KTlZn2Bi2 (P-3m1)
functional: r²SCAN
E$_{f}$: -0.17 eV/atom

cubic Lu$_{2}$Zr$_{2}$S$_{7}$ (Fd$\bar{3}$m)
functional: MS0
E$_{f}$: -1.66 eV/atom

cubic Y$_{2}$Pt$_{6}$B (Fm$\bar{3}$m)
functional: GGA-PBEsol
average DOS within approximately ±0.2 eV of the Fermi level: 0.638 states/eV per atom

rhombohedral RbNdO$_{2}$ (R$\bar{3}$m)
functional: GGA-PBEsol
average DOS within approximately ±0.2 eV of the Fermi level: 1.137 states/eV per atom
average v$_{F}$: 0.855 10⁵ m/s
spin polarization around the Fermi energy: 100 %
highest spin moment of any atom: 2.840 μ_B

3R-niobium disulfide, external pressure of 1 GPa
functional: GFN1-xTB (tight binding)
remark: doubtful: it relaxed to a cell whose proportions differ from the given one's by over 8%
computed band-gap energy: 0.00 eV
experimental value: NbS2 (phase not stated) at ambient pressure: band gap = 0 eV (a metal, no gap)

orthorhombic ordered Mg$_{0.75}$Zn$_{0.25}$O (Cmmm)
functional: r²SCAN
E$_{f}$: -2.61 eV/atom

monoclinic CsLiCdSe$_{2}$ (P2/m)
functional: LDA
computed band-gap energy: 1.71 eV

monoclinic C$_{10}$H$_{8}$N$_{2}$S$_{2}$ (P2$_{1}$/c)
functional: vdW-DF-cx
computed lowest direct bandgap: 3.055 eV

MnCoGe (P63/mmc)
functional: LDA
average DOS within approximately ±0.2 eV of the Fermi level: 0.818 states/eV per atom
spin polarization around the Fermi energy: -17.91 %
highest spin moment of any atom: 2.206 μ_B
magnetocrystalline anisotropy energy (MAE, easy axis positive): -0.014 meV/atom
K$_{u}$: -0.193 MJ/m³
atomic orbital magnetic moment (most magnetic element): 0.017 μ_B
experimental value: ordered moment = 2.4 μB (hexagonal Ni2In-type, for Mn, NMR)

orthorhombic MgHg$_{2}$S$_{2}$Se (Cmc2$_{1}$)
functional: GGA-PBEsol
V/N: 25.6 A^3/atom

rhombohedral HfV$_{3}$O$_{6}$ (R$\bar{3}$), -2.4% (0001) biaxial strain
functional: HSE
out-of-plane strain normal to (0001): 1.905 %

HgMgTe2 (R3m)
functional: PET-OMat-S (machine-learned potential)
V/N: 35.7 A^3/atom